Simulation summary

## zinc germanium nitride (ZnGeN2) (space group P3m1)
GGA-PBEsol results
lowest optical phonon at the zone centre (negative if imaginary): 117.5 cm⁻¹

## germanium telluride (GeTe) (space group P6_3/mmc)
PET-OMat-S (machine-learned potential) results
volume: 33.9 Å³/atom
experimental value: GeTe (Fm-3m): volume 26.81 Å³/atom (diffraction)

## MgZnSSe (space group P3m1)
CHGNet 0.3.0+D3(BJ) (machine-learned potential) results
bulk modulus: 56 GPa

## lithium nickel oxide (LiNiO2) (space group P4/mmm)
SevenNet-0 (machine-learned potential) results
volume: 8.5 Å³/atom

## InGaSe2, two-dimensional crystal, both in-plane lattice constants changed by -1.5%
MACE-MPA-0 (machine-learned potential) results
energy relative to the unstrained cell: 3.877 meV/atom
mean in-plane stress, positive in tension: -1.265 N/m

## NaYMn2O6 (space group P-6m2)
GGA-PBE results
formation energy: -1.98 eV/atom

## silver tantalate (AgTaO3) (space group R-3c), +3% [1-100] uniaxial strain
SevenNet-0 (machine-learned potential) results
energy relative to the unstrained cell: 1.572 meV/atom
uniaxial stress, positive in tension: 2.614 GPa

## RbLaMn4As4 (space group C2/m), [010], [001] shear strain component = +6.75%
GGA-PBE results
remark: doubtful
density of states within about 0.2 eV of the Fermi level: 0.233 states/eV per atom

## Ge2OF2 (space group C2/m)
rev-vdW-DF2 results
hole mass (harmonic mean over directions): 0.893 m_e

## Sc4In3YN8 (space group Pm), biaxially strained by +0.8% in the (001) plane
GGA-PBEsol results
energy relative to the unstrained cell: 1.893 meV/atom
mean in-plane stress, positive in tension: 3.311 GPa

## HfTa2NbC4 (space group Cm)
PET-MAD-S 1.6 (machine-learned potential) results
volume: 11.4 Å³/atom

## FeCoAl2As2 (space group R-3m), biaxially strained by +2% in the (11-20) plane
GGA-PBE results
density of states within about 0.2 eV of the Fermi level: 0.715 states/eV per atom
spin polarisation near the Fermi level: -39.80 %
largest spin moment on one atom: 0.543 μB
energy relative to the unstrained cell: 7.089 meV/atom
mean in-plane stress, positive in tension: 3.517 GPa

## barium nickel fluoride (BaNiF4) (space group Cmc2_1)
GGA-PBEsol results
largest spin moment on one atom: 1.638 μB
experimental value: ordered moment 2 μB (for Ni, approximate, moments along b)

## yttrium scandate (YScO3) (space group R3c)
GGA-PBE results
density: 4.600 g/cm³
mean distance to the nearest neighbour: 2.112 Å
lattice constant a: 5.591 Å
lattice constant c: 14.55 Å
mean distance from the Y site to its 6 nearest neighbours: 2.303 Å
experimental value: YScO3 (perovskite, Pnma): density 4.931 g/cm³ (from unit-cell volume)

## Cd2In3GaO8 (space group R-3m), biaxially strained by -0.8% in the (0001) plane
GGA-PBE results
energy relative to the unstrained cell: 1.738 meV/atom
mean in-plane stress, positive in tension: -1.979 GPa

## Mg2PbSbBr3 (space group P4/mmm)
PET-OMat-S (machine-learned potential) results
formation energy: -0.86 eV/atom